Task: estimate the rev-vdW-DF2 result for monoclinic BaAl4Se7 in Pc, No. 7.
Answer: volume 26 Å³/atom
Measurements on it find a volume of 25.32 Å³/atom (93 K, diffraction).

Q: What does revPBE give for Be2SiO4 in R-3?
A: The volume is 9 Å³/atom.
In experiments on it, the volume is 8.75 Å³/atom (298 K, diffraction).

Task: estimate the rev-vdW-DF2 result for orthorhombic CsCdAuS2 in Cmme, No. 67.
Answer: volume 28 Å³/atom
Experimentally, it has a volume of 27.93 Å³/atom (diffraction).

Task: estimate the r²SCAN result for cubic silicon tetraiodide in Pa-3, No. 205.
Answer: volume 47 Å³/atom
As measured, it has a volume of 42.98 Å³/atom (diffraction).

Q: What does r²SCAN+U, at 300 K with vibrations give for manganese aluminate spinel in Fd-3m, No. 227?
A: The volume is 10 Å³/atom.

Q: What does GGA-PBE give for corundum-type Co4Nb2O9?
A: The volume is 11 Å³/atom.
In the lab, it shows a volume of 10.96 Å³/atom (diffraction).

Task: estimate the HSE result for orthorhombic CsYCdSe3 in Cmcm, No. 63.
Answer: volume 32 Å³/atom
When it is measured, the volume is 30.91 Å³/atom (153 K, diffraction).

Task: estimate the PBE+D3 result for CsCl-type HfCo.
Answer: volume 15 Å³/atom
In experiments on it, the volume is 15.84 Å³/atom (diffraction).